Compound & Symmetry & Functional & Remark & Result & expt. \\
\hline
K5Sr2P3 & Fmmm & MACE-MPA-0 (machine-learned potential) & - & elastic constant C44 12.18 GPa; Poisson's ratio (Hill average) 0.246; longitudinal speed of sound in a polycrystal 4.059 km/s; transverse speed of sound in a polycrystal 2.356 km/s; elastic Debye temperature 242.7 K & - \\
Cu$_2$ScAlO$_4$ & P$\bar{3}$m1 & PBEsol & - & elastic constant C44 25.91 GPa; transverse speed of sound in a polycrystal 3.415 km/s; elastic Debye temperature 509.2 K & - \\
AlScCl$_6$ & R3 & PET-OMat-S+D3(BJ) (machine-learned potential) & - & elastic constant C44 4.19 GPa & - \\
body-centered cubic Rb & - & PBE+D4 & - & elastic constant C44 2.11 GPa; Poisson's ratio (Hill average) 0.354 & C44 = 1.71 GPa (cubic, single crystal, 170 K), Poisson's ratio = 0.352 (Voigt-Reuss-Hill average of measured elastic constants) \\
Ce2TiO6 & P-3m1 & MACE-MPA-0+D3(BJ) (machine-learned potential) & - & elastic constant C44 112.9 GPa; Poisson's ratio (Hill average) 0.344; longitudinal speed of sound in a polycrystal 6.675 km/s; transverse speed of sound in a polycrystal 3.251 km/s; elastic Debye temperature 475.1 K & - \\
ZrAlC$_2$ & P4/mmm & PET-OMat-S (machine-learned potential) & - & elastic constant C44 94.50 GPa; Poisson's ratio (Hill average) 0.251; longitudinal speed of sound in a polycrystal 8.050 km/s; transverse speed of sound in a polycrystal 4.639 km/s; elastic Debye temperature 674.8 K & - \\
CdCu$_4$S$_5$ & R3m & PET-OMAD-S (machine-learned potential) & - & elastic constant C44 13.95 GPa & - \\
Ni$_2$GeSi$_2$ & I4/mmm & MACE-MPA-0 (machine-learned potential) & doubtful: it relaxed to a cell whose proportions differ from the given one's by over 8% & elastic constant C44 24.04 GPa & - \\
Sc$_2$Hf$_3$C$_4$B & R3m & MACE-MPA-0 (machine-learned potential) & - & elastic constant C44 117.8 GPa & - \\
FeNi$_2$Cu & R3m & MACE-MPA-0 (machine-learned potential) & - & elastic constant C44 55.55 GPa; Poisson's ratio (Hill average) 0.319; longitudinal speed of sound in a polycrystal 5.495 km/s; transverse speed of sound in a polycrystal 2.833 km/s; elastic Debye temperature 418.7 K & - \\
stannite Cu2HgSiTe4 & I-42m & MACE-MPA-0+D3(BJ) (machine-learned potential) & - & elastic constant C44 25.28 GPa; Poisson's ratio (Hill average) 0.342; longitudinal speed of sound in a polycrystal 3.469 km/s; transverse speed of sound in a polycrystal 1.701 km/s; elastic Debye temperature 187.9 K & - \\
CsGeClI$_2$ & P4/mmm & PET-MAD-S 1.6 (machine-learned potential) & - & elastic constant C44 11.30 GPa; Poisson's ratio (Hill average) 0.259; longitudinal speed of sound in a polycrystal 2.943 km/s; transverse speed of sound in a polycrystal 1.679 km/s; elastic Debye temperature 165.8 K & - \\
BaZrIn6 & P4/mmm & PET-MAD-S 1.6 (machine-learned potential) & - & elastic constant C44 32.66 GPa & - \\
fcc Pd & - & PBEsol & - & elastic constant C44 76.61 GPa & C44 = 71.7 GPa (at room temperature, on a single crystal) \\
ScInAlN$_3$ & P3m1 & PET-OMat-S (machine-learned potential) & - & elastic constant C44 102.0 GPa; Poisson's ratio (Hill average) 0.252; longitudinal speed of sound in a polycrystal 7.738 km/s; transverse speed of sound in a polycrystal 4.458 km/s; elastic Debye temperature 663.0 K & - \\
Ti$_4$VN$_5$ & R$\bar{3}$m & MACE-MPA-0 (machine-learned potential) & - & elastic constant C44 175.6 GPa; Poisson's ratio (Hill average) 0.251; longitudinal speed of sound in a polycrystal 8.810 km/s; transverse speed of sound in a polycrystal 5.078 km/s; elastic Debye temperature 797.0 K & - \\
TiGeC$_2$ & P6$_3$mc & PET-MAD-S 1.6 (machine-learned potential) & - & elastic constant C44 63.40 GPa & - \\
NbMnB & P$\bar{6}$2m & PET-OMat-S (machine-learned potential) & - & elastic constant C44 195.2 GPa; Poisson's ratio (Hill average) 0.225; longitudinal speed of sound in a polycrystal 7.902 km/s; transverse speed of sound in a polycrystal 4.708 km/s; elastic Debye temperature 692.6 K & - \\
Pb$_3$Mg$_2$S$_3$Se$_2$ & R3m & PET-OMat-S (machine-learned potential) & - & elastic constant C44 38.22 GPa & - \\
ordered In$_{0.75}$Ga$_{0.25}$Te$_{0.5}$Se$_{0.5}$ & P3m1 & PBE+D3(BJ) & doubtful & elastic constant C44 8.39 GPa; Poisson's ratio (Hill average) 0.277 & - \\
CoCl2 & I-42d & MACE-MPA-0 (machine-learned potential) & not the ground state & elastic constant C44 5.29 GPa; Poisson's ratio (Hill average) 0.238; longitudinal speed of sound in a polycrystal 2.252 km/s; transverse speed of sound in a polycrystal 1.321 km/s; elastic Debye temperature 142.4 K & - \\
TaWMoP$_3$ & R3 & SevenNet-0 (machine-learned potential) & - & elastic constant C44 97.73 GPa; Poisson's ratio (Hill average) 0.364; longitudinal speed of sound in a polycrystal 5.432 km/s; transverse speed of sound in a polycrystal 2.514 km/s; elastic Debye temperature 342.2 K & - \\
ordered ZnS$_{0.5}$Te$_{0.5}$ & P3m1 & Stillinger-Weber (force field) & - & elastic constant C44 26.09 GPa; Poisson's ratio (Hill average) 0.341; longitudinal speed of sound in a polycrystal 5.371 km/s; transverse speed of sound in a polycrystal 2.640 km/s; elastic Debye temperature 305.5 K & - \\
WZrC$_2$ & P3m1 & MACE-MPA-0 (machine-learned potential) & - & elastic constant C44 60.36 GPa & - \\
bcc Li & - & PBE & - & elastic constant C44 11.53 GPa & C44 = 9.6 GPa (single crystal) \\
Pt2Ni2GeSi3 & P4mm & PET-OMat-S (machine-learned potential) & - & elastic constant C44 68.90 GPa & - \\
AlAsO$_4$ & I$\bar{4}$ & MACE-MPA-0 (machine-learned potential) & - & elastic constant C44 14.84 GPa; Poisson's ratio (Hill average) 0.180; longitudinal speed of sound in a polycrystal 4.161 km/s; transverse speed of sound in a polycrystal 2.599 km/s; elastic Debye temperature 327.6 K & - \\
Hf$_2$ZrV$_2$O$_{10}$ & R3m & PET-OMat-S (machine-learned potential) & - & elastic constant C44 178.0 GPa; Poisson's ratio (Hill average) 0.293; longitudinal speed of sound in a polycrystal 7.273 km/s; transverse speed of sound in a polycrystal 3.935 km/s; elastic Debye temperature 600.5 K & - \\
Ga$_5$N$_4$As & I$\bar{4}$m2 & PET-MAD-S 1.6 (machine-learned potential) & - & elastic constant C44 78.62 GPa; Poisson's ratio (Hill average) 0.304; Vickers hardness (empirical estimate) 10.16 GPa; longitudinal speed of sound in a polycrystal 6.285 km/s; transverse speed of sound in a polycrystal 3.338 km/s; elastic Debye temperature 470.1 K & - \\
Pt$_4$GeHf & P$\bar{6}$m2 & PET-MAD-S 1.6 (machine-learned potential) & - & elastic constant C44 18.42 GPa; Poisson's ratio (Hill average) 0.422; longitudinal speed of sound in a polycrystal 3.535 km/s; transverse speed of sound in a polycrystal 1.302 km/s; elastic Debye temperature 173.6 K & - \\
ordered Hg$_{0.5}$Zn$_{0.5}$S$_{0.75}$Se$_{0.25}$ & P3m1 & LDA & - & elastic constant C44 19.85 GPa; Poisson's ratio (Hill average) 0.354; longitudinal speed of sound in a polycrystal 3.863 km/s; transverse speed of sound in a polycrystal 1.835 km/s; elastic Debye temperature 218.3 K & - \\
HfZr$_2$N$_3$ & I4/mmm & PET-OMat-S (machine-learned potential) & - & elastic constant C44 100.7 GPa; Poisson's ratio (Hill average) 0.270; longitudinal speed of sound in a polycrystal 6.669 km/s; transverse speed of sound in a polycrystal 3.742 km/s; elastic Debye temperature 541.8 K & - \\